First-principles data

## HfSTe in #156, ultrathin sheet, 1-layer slab
LDA (VWN) results
calculated bandgap: 0.0 eV

## E-phase TiNiSi(001) surface, thickness t = 3.5 Å
DFT (LDA) results
E_vac − E_F: 4.0 eV

## Sr3HfTaNbO9 in Amm2
MACE-MPA-0 (machine-learned potential) results
ΔE_f: -3.1 eV/atom

## fluorite-type CoSi₂(111) surface, thickness t = 15.4 Å
DFT (PBEsol) results
E_vac − E_F: 5.1 eV
lab value: CoSi2 (Fm-3m): work function 4.55 eV (polycrystal)

## monoclinic CoSb₂(001) surface in #14, thickness t = 8.8 Å
DFT (PBE) results
E_vac − E_F: 4.6 eV

## C14 YOs₂ in #194, yttrium-site scandium (Sc_{Y}), x_Sc = 8.33%
LAK results
DOS within ~0.4 eV of E_F: 0.846 states/eV per atom

## Zn₄SnSiO₈ in #216
DFT (PBEsol) results
mean atomic volume: 11 Å³ per atom

## NbRu₂Al(110) surface in #123, thickness t = 6.6 Å
DFT (PBEsol) results
remark: doubtful: it includes the strain energy of another functional's geometry
surface energy σ: 2.7 J/m2

## GeSiC2 in P-4m2, neutral Ge-on-Si antisite, 32-atom cell
DFT (PBEsol) results
calculated largest energy gap near the Fermi level: 1.432 eV
calculated E_LUMO − E_HOMO: 1.432 eV

## ordered Sn₀.₂₅Si₀.₇₅ in #160, neutral vacant tin site (Va_{Sn}), Si-rich environment, 28 atoms per supercell
MACE-MPA-0 (machine-learned potential) results
ΔE_f: 2.2 eV

## D023 ZrAl₃(100) surface in #139, thickness t = 4.0 Å
DFT (PBE) results
DOS within ~0.2 eV of E_F: 0.677 states/eV per atom

## FeSb2 in Pnnm
PET-OMAD-S (machine-learned potential) results
mean atomic volume: 19 Å³ per atom
lab value: volume 20.32 Å³/atom (diffraction)

## PdTeSe in #156, selenium-site sulfur (S_{Se}), 1/9 substitution
DFT (PBE) results
lattice parameter along the a axis: 3.946 angstrom
lattice parameter c: 4.996 angstrom
average bond length at the dopant site (3 nearest neighbors): 2.501 angstrom
atomic volume change ΔΩ/Ω_0: -0.662 %

## ordered Ge₀.₂₅Si₀.₇₅ in #10, neutral interstitial silicon (Siᵢ), Ge-rich environment, 32 atoms per supercell
DFT (PBEsol) results
remark: doubtful: it includes the strain energy of another functional's geometry
ΔE_f: 3.0 eV

## GaBN₂(112̄0) surface in #156, thickness t = 8.6 Å
DFT (r2SCAN) results
surface energy σ: 0.6 J/m2

## Be₂YTaSi₂(112̄0) surface in #164, thickness t = 5.6 Å
DFT (PBEsol) results
DOS within ~0.2 eV of E_F: 0.594 states/eV per atom

## CuAlCr₄S₈ in #216, neutral vacant sulfur site (Va_{S}) (next to 1 Al and 3 Cr), 28-site supercell
LDA+U results
net spin magnetisation per cell: 24 μ_B
max. atomic spin moment m_s: 3.230 μ_B

## ordered GaAs₀.₈Sb₀.₂(010) surface in #44, thickness t = 10.2 Å
PBE+D3 results
EA: 4.2 eV

## CsKRb₂I₂Br₂ in #119
PBE0@PBE results
calculated bandgap: 5.5 eV

## ordered Cd₀.₅Zn₀.₅Te in #122
DFT (PBE) results
ΔE_f: -0.4 eV/atom

## In₃Ga₃Se₅Te in #8, ultrathin sheet, 1-layer slab
r2SCAN+D3(BJ) results
ΔE_f: -0.6 eV/atom

## L10 NiPt
DFT (PBEsol) results
ΔE_f: -0.1 eV/atom
lab value: Pt0.5Ni0.5 (alloy, Fm-3m): formation enthalpy -9.264 kJ/mol (298 K, solid solution, from solid Pt and Ni)

## δ-WN, tungsten-site tantalum (Ta_{W}), 1/18 substitution
optB88-vdW results
DOS within ~0.4 eV of E_F: 0.522 states/eV per atom

## LaNiSi(110) surface in #109, thickness t = 5.8 Å
DFT (r2SCAN) results
DOS within ~0.2 eV of E_F: 0.751 states/eV per atom

## orthorhombic SrH₂, neutral interstitial lithium (Liᵢ), H-rich environment, 24 atoms per supercell
DFT (PBEsol) results
remark: doubtful: it includes the strain energy of another functional's geometry
ΔE_f: 1.5 eV

## GaAs in I-4m2, Cd substituting for Ga, under -3% of biaxial strain in the (001) plane, 1 in 16
PBE+D3 results
remark: doubtful: it includes the strain energy of another functional's geometry
substitutional energy: 0.9 eV

## Hf₄C₃N in #166, carbon-site chlorine (Cl_{C}) (site 2 of 2), 1/12 substitution
DFT (PBEsol) results
DOS within ~0.4 eV of E_F: 0.229 states/eV per atom

## CdZn₂Se₃ in #186
DFT (r2SCAN) results
calculated lowest direct bandgap: 1.357 eV

## Ga2AlNAs2 in I-4m2, (100) surface, 3.8 Å film
PBEsol+D3(BJ) results
ionization energy: 4.9 eV

## NaLiSr₆Ir₂O₁₂ in #155
MACE-MPA-0 (machine-learned potential) results
ΔE_f: -2.3 eV/atom

## ScCdInO₄(112̄0) surface in #160, thickness t = 6.8 Å
PET-MAD-S 1.6+D3(BJ) (machine-learned potential) results
surface energy σ: 1.3 J/m2

## MnPtSe3S, sheet
MACE-MPA-0 (machine-learned potential) results
alloy formation energy referenced to the corresponding MnPtS₄ and MnPtSe₄ sheets: -4.813 meV/atom